Calculated properties

[PBE0] HfTiSi2S8 (I-4m2), -0.75% uniaxial strain along [100]: calculated minimum direct band gap = 2.757 eV
[LDA] LaPtBiO6 (P312): calculated minimum direct band gap = 1.576 eV
[r2SCAN] delafossite CuAlO2 (R-3m), +2% uniaxial strain along [0001]: calculated minimum direct band gap = 2.876 eV
[HSE06] Cs4AgI3 (Cmmm), at 8 GPa: calculated minimum direct band gap = 1.376 eV
[evGW0@r2SCAN] Li3PSe4 (Pmn21), at 3 GPa: calculated minimum direct band gap = 3.697 eV
[evGW@r2SCAN] RbK2I3 (P-3m1): calculated minimum direct band gap = 7.040 eV
[HSE06] PbZrO3 (R-3) (remark: doubtful: it relaxed to a cell whose proportions differ from the given one's by over 8%): calculated minimum direct band gap = 4.919 eV
[GW (G₀W₀@HSE06)] ordered MgS0.25Te0.75 (R3m): calculated minimum direct band gap = 3.453 eV
[EV93] WO3 (P21/c), +3.6% shear strain between [001] and [010]: calculated minimum direct band gap = 2.159 eV [observed: unstrained WO3 (monoclinic, P21/c): band gap 2.8 eV]
[TPSSh] ZrSiO4 (I41/amd), +1% biaxial strain in the (110) plane: calculated minimum direct band gap = 6.063 eV
[DD-r2SCANH] BaZrAs2O8 (C2/m): calculated minimum direct band gap = 7.452 eV
[DD-PBE0] Ba2TiSnO6 (Amm2): calculated minimum direct band gap = 4.512 eV
[BEEF-vdW] open-framework Si (Si24), -1.6% uniaxial strain along [010]: calculated minimum direct band gap = 0.684 eV [observed: unstrained Si (Cmcm): smallest direct gap 1.51 eV (single crystal, optical absorption)]
[HSE06] ordered Zn0.5Hg0.5S (Pmn21): calculated minimum direct band gap = 1.506 eV
[PBEsol] NaAgCdGeSe4 (I-4), +0.5% uniaxial strain along [100]: calculated minimum direct band gap = 0.736 eV
[WC] CsHTe3 (P21): calculated minimum direct band gap = 1.081 eV
[MS1] K3Sb (P63/mmc): calculated minimum direct band gap = 0.852 eV [observed: band gap 1.1 eV (hexagonal, n-type photocathode)]
[rVV10] HfPtTi2S8 (P3m1) (remark: doubtful: the gap is so narrow that the bands may be crossed or inverted): calculated minimum direct band gap = 0.310 eV
[DD-RSH-CAM] Ruddlesden-Popper Ba2SnO4 (I4/mmm), +1% uniaxial strain along [001]: calculated minimum direct band gap = 5.882 eV
[PBEsol] Be2ZnSe3 (Cc): calculated minimum direct band gap = 2.791 eV
[DD-r2SCANH] Ba2CaWO6 (C2/m): calculated minimum direct band gap = 5.292 eV [observed: Ba2CaWO6 (I4/m): band gap 3.6 eV (powder, diffuse reflectance)]
[HSE06] Li2MgZnN2 (R3m), +3% shear strain between [11-20] and [1-100]: calculated minimum direct band gap = 2.587 eV
[HSE06] Ba2AgO2F (R-3m): calculated minimum direct band gap = 4.153 eV
[LDA] CuAgGa2S2Se2 (P1): calculated minimum direct band gap = 0.348 eV